In the lab, OsP2 (Pnnm) shows a volume of 14.64 Å³/atom (diffraction). RPBE predicts that marcasite-type OsP2 (Pnnm) has an average volume per atom of 15 Å³ per atom.

revPBE predicts that kagome Fe3Sn2 (R-3m) has a longitudinal wave velocity vl of 4.59 km/s, a shear-wave speed of 2.61 km/s and a Debye temperature θD of 338 K.

MS2 predicts that rock-salt TiN (Fm-3m) (remark: the same as without the splitting, since it is a metal in MS2) has a highest zone-centre mode frequency (LO/TO splitting included) of 546 cm^-1.

In the lab, Gd (P63/mmc) shows a bulk modulus of 37.9 GPa (CRC handbook value). HSE06 gives hcp gadolinium a bulk modulus K of 38 GPa.

r2SCANh gives Dy3Ga5O12 garnet (remark: of the electrons alone, at long wavelengths) an index of refraction of 1.92 and a n_max − n_min of 0.000.

Experiment gives Li(H2SeO3)(HSeO3) (Pc) an optical gap of 4.9 eV (single crystal, 298 K, approximate value, optical absorption edge). G0W0 from r2SCAN gives Li(H2SeO3)(HSeO3) (lithium trihydrogen selenite) (Pc, #7) (on the r2SCAN structure) a theoretical band gap of 7.3 eV.

As measured, TiS2 (P-3m1) has a = 3.408, c = 5.701 Å (CdI2 type). optB86b-vdW gives 1T-titanium disulfide (P-3m1, #164) an a-axis lattice constant of 3.388 Å and a c-axis lattice parameter of 5.682 Å.

Measurements on LuVO4 (I41/amd) find an optical gap of 3.76 eV (at an unstated temperature, by optical absorption, on a single crystal). LC-ωPBE gives zircon lutetium orthovanadate (on the r2SCAN structure) a theoretical direct gap Eg^dir of 9.94 eV.

When RuZr (Pm-3m) is measured, the volume is 17.21 Å³/atom (diffraction). PBE gives B2 RuZr (Pm-3m, #221) an average volume per atom of 17 Å³ per atom.

When InHfPd2 (Fm-3m) is measured, a = 6.53 Å (polycrystal, powder XRD). vdW-DF3-opt2 predicts that InHfPd2 (Fm-3m, #225) has an a-axis lattice constant of 6.539 Å.

r2SCAN-L predicts that orthorhombic heptachromium tricarbide has a magnetization M of 0.0 μB/atom.

r2SCAN+D3 predicts that LuNiSi3 (Cmmm) has a ΔHf of -0.7 eV/atom.

B3LYP gives Cs2W3O12Te (P6_3, #173) (remark: of the electrons alone, at long wavelengths) an index of refraction of 1.92 and a n_max − n_min of 0.155.

BLYP predicts that InI (indium(I) iodide) (Cmcm, #63) (remark: it relaxed far from the starting structure; of the electrons alone, at long wavelengths) has an index of refraction of 1.83 and a n_max − n_min of 0.595.

Experimentally, Nb2Mn4O9 (P-3c1) has a = 5.177, c = 14.168 Å (diffraction). r2SCAN0 gives Nb2Mn4O9 (P-3c1, #165) an a-axis lattice constant of 5.297 Å and a c-axis lattice parameter of 14.237 Å.

BEEF-vdW gives MnGeAs2 (I-42d) a Mn spin moment of 3.92 Bohr magnetons.

AM05 gives LuNi2B2C (lutetium nickel borocarbide) (I4/mmm, #139) a magnetization M of 0.0 μB/atom.

In experiments on Fe2Zr (Fd-3m), the ordered moment is -0.32 μB (single crystal, for Zr, 4.2 K, polarized and unpolarized neutron diffraction) and the ordered moment is 1.56 μB (MgCu2 type, for Fe). BLYP gives cubic Laves phase Fe2Zr a Zr spin moment of 0.40 Bohr magnetons and a Fe spin moment of 1.89 Bohr magnetons.

BEEF-vdW gives VNaSi2O6 pyroxene an isotropic shear modulus of 67.2 GPa, a polycrystalline elastic modulus E of 168 GPa, a ν_iso of 0.247, a stiffness matrix element C11 of 204 GPa, a stiffness matrix element C12 of 81.6 GPa and a stiffness matrix element C13 of 46.7 GPa.

Experimentally, Ru4LaP12 (Im-3) has a = 8.056 Å. HSE06 gives skutterudite Ru4LaP12 an a-axis lattice constant of 8.033 Å.

In experiments on CoP (Pnma), the formation enthalpy is -30 kcal/mol (orthorhombic, 298 K). AM05 predicts that MnP-type cobalt monophosphide has a ΔHf of -0.7 eV/atom.

When CrF2 (P21/c) is measured, the formation enthalpy is -778 kJ/mol (298 K). PBEsol predicts that CrF2 (chromium(II) fluoride) (P2_1/c, #14) has a ΔHf of -2.1 eV/atom.

HSE06 predicts that Mn3Sn (P63/mmc) (remark: in its own antiferromagnetic order) has a magnetization M of 0.0 μB/atom.

vdW-DF2 gives RbPb2Cl5 (P21/c) an average volume per atom of 31 Å³ per atom.